C40 CrSi2 (P6222): calculated and measured properties

### Lattice constant c
| source | value | notes |
|---|---|---|
| MS2 | 6.294 Å | calculated |
| rev-vdW-DF2 | 6.35 Å | calculated |
| PBE0 | 6.276 Å | calculated |
| LAK | 6.335 Å | calculated |
| optB86b-vdW | 6.349 Å | calculated |
| revPBE+D3 | 6.253 Å | calculated |
| PBEsol | 6.316 Å | calculated |
| PBE | 6.361 Å | calculated |
| optB88-vdW | 6.371 Å | calculated |
| SCAN | 6.288 Å | calculated |
| B3LYP | 6.337 Å | calculated |
| LDA | 6.27 Å | calculated |
| HSE06 | 6.276 Å | calculated |
| r2SCAN | 6.316 Å | calculated |
| expt. | 6.365 Å | C40 (CrSi2 type) |
| expt. | 6.369 Å | hexagonal CrSi2 type, 300 K |
| expt. | 6.371 Å | hexagonal |
| expt. | 6.347 Å | single crystal, XRD |

### Young's modulus
| source | value | notes |
|---|---|---|
| HSE06 | 434 GPa | calculated |
| PET-OMAD-S (machine-learned potential) | 345.3 GPa | calculated |
| PW91 | 363.4 GPa | calculated |
| PBE | 371.6 GPa | calculated |
| LDA | 411 GPa | calculated |
| PBEsol | 396.9 GPa | calculated |
| r2SCAN | 416 GPa | calculated |
| MACE-MPA-0 (machine-learned potential) | 339.7 GPa | calculated |
| r²SCAN+rVV10 | 422 GPa | calculated |
| expt. | 347 GPa | - |
| expt. | 354.6 GPa | - |

### Electronic dielectric constant
| source | value | notes |
|---|---|---|
| r²SCAN shifted to the HSE06 gap | 20.6 | calculated |
| r2SCAN | 26.78 | calculated |
| HSE06 | 23.5 | calculated |
| expt. | 30 | - |
| expt. | 28.1 | - |

### Grüneisen parameter at 300 K
| source | value | notes |
|---|---|---|
| PBEsol | 1.646 | calculated |
| PET-OMAD-S (machine-learned potential) | 1.621 | calculated |
| r2SCAN | 1.65 | calculated |
| expt. | 2 | 295 K, approximate |

### Debye temperature
| source | value | notes |
|---|---|---|
| PW91 | 793 K | calculated |
| r2SCAN | 847.4 K | calculated |
| PBEsol | 825.1 K | calculated |
| PBE | 802.6 K | calculated |
| MACE-MPA-0 (machine-learned potential) | 757.9 K | calculated |
| PET-OMAD-S (machine-learned potential) | 763.2 K | calculated |
| expt. | 793 K | single crystal, from elastic constants, from the single-crystal elastic constants of Nakamura |

### Formation energy
| source | value | notes |
|---|---|---|
| r²SCANh | -0.135 eV/atom | calculated |
| BEEF-vdW | -0.338 eV/atom | calculated |
| revPBE | -0.326 eV/atom | calculated |
| rVV10 | -0.216 eV/atom | calculated |
| PBE0 | -0.075 eV/atom | calculated |
| r2SCAN | -0.246 eV/atom | calculated |
| LDA | -0.458 eV/atom | calculated |
| revPBE+D3 | -0.619 eV/atom | calculated |
| PBEsol | -0.468 eV/atom | calculated |
| MACE-MPA-0 (machine-learned potential) | -0.316 eV/atom | calculated |
| PBE | -0.355 eV/atom | calculated |
| SevenNet-0 (machine-learned potential) | -0.41 eV/atom | calculated |
| HSE06 | -0.059 eV/atom | calculated |
| BEEF-vdW, with its ensemble's spread | -0.338 eV/atom | calculated |
| expt. | -100.5 kJ/mol, or -0.3472 eV/atom | formation enthalpy, hexagonal, 298 K |
| expt. | -19.14 kcal/mol, or -0.2767 eV/atom | formation enthalpy, 298 K |

### Electron mass
| source | value | notes |
|---|---|---|
| r2SCAN | 1 m_e | calculated |
| PBE | 0.837 m_e | calculated |
| expt. | 7 m_e | C40, density-of-states, approximate |
| expt. | 12 m_e | C40, density-of-states |